First-principles data

In2GaP3 [Imm2] by r2SCAN meta-GGA => computed lowest direct band-gap energy E_dir 1.354 eV
orthorhombic Mn2Co2N [Cmmm, #65] by DFT (PBE) => electronic DOS in a window of about ±0.2 eV centered on the Fermi energy 0.707 states/eV per atom, maximum site-projected spin moment 2.550 μB
orthorhombic Mn3CoNi4 [Cmmm, #65], -1.6% biaxial strain parallel to (001) by PET-OMat-S (machine-learned potential) => average volume per atom 11.6 Å³/atom
Co2Ni3Cu2 [R3m], -1% biaxial strain in the (0001) plane by DFT (PBE) => unit-cell parameter a 2.476 Å, c-axis lattice parameter 43.59 Å, volumetric mass density 9.066 g/cm3, mean distance to the closest neighbouring atom 2.476 Å, distance from copper to the closest atom in its first coordination shell 2.476 Å, longest Cu–neighbour distance in the first coordination sphere 2.580 Å
pyrochlore Y2Hf2O7 [Fd-3m], +0.5% uniaxial strain along [110] by DFT (PBE) => computed lowest direct band-gap energy E_dir 3.312 eV
orthorhombic ZrPbH3 [Cmcm, #63] by DFT (PBEsol) => electronic DOS in a window of about ±0.2 eV centered on the Fermi energy 0.204 states/eV per atom
cubic tin [Pm-3m, #221] by DFT (PBEsol) => average volume per atom 27.9 Å³/atom; vs measured: Sn (I41/amd): volume 27.06 Å³/atom (298 K, diffraction)
rock-salt LiCl [Fm-3m], +2% uniaxial strain along [111] by BLYP (remark: without LO-TO splitting) => maximum zone-center phonon frequency (no LO-TO splitting) 108 cm^-1; vs measured: LiCl (Fm-3m): highest zone-centre phonon 201 cm⁻¹ (film, far-infrared transmission)
monoclinic SnGe3SeTe3 [Cm, #8] by SevenNet-0 (machine-learned potential) => K_0 30 GPa
monoclinic Hf3Zr4N7 [C2/m, #12], +1% biaxial strain parallel to (100) by DFT (PBE) => unit-cell parameter a 10.64 Å, unit-cell edge length b 3.263 Å, c-axis lattice parameter 9.792 Å, volumetric mass density 9.806 g/cm3, mean distance to the closest neighbouring atom 2.275 Å, distance from nitrogen to the closest atom in its first coordination shell 2.254 Å
AlGa2P3 [I-4m2] by GW (G0W0 from PBE) => computed lowest direct band-gap energy E_dir 2.453 eV
LiMg [P-6m2], +1.5% biaxial strain in the (10-10) plane, other dimensions held by DFT (PBE) => mean distance to the closest neighbouring atom 3.126 Å, distance from lithium to the closest atom in its first coordination shell 3.126 Å, longest Li–neighbour distance in the first coordination sphere 3.161 Å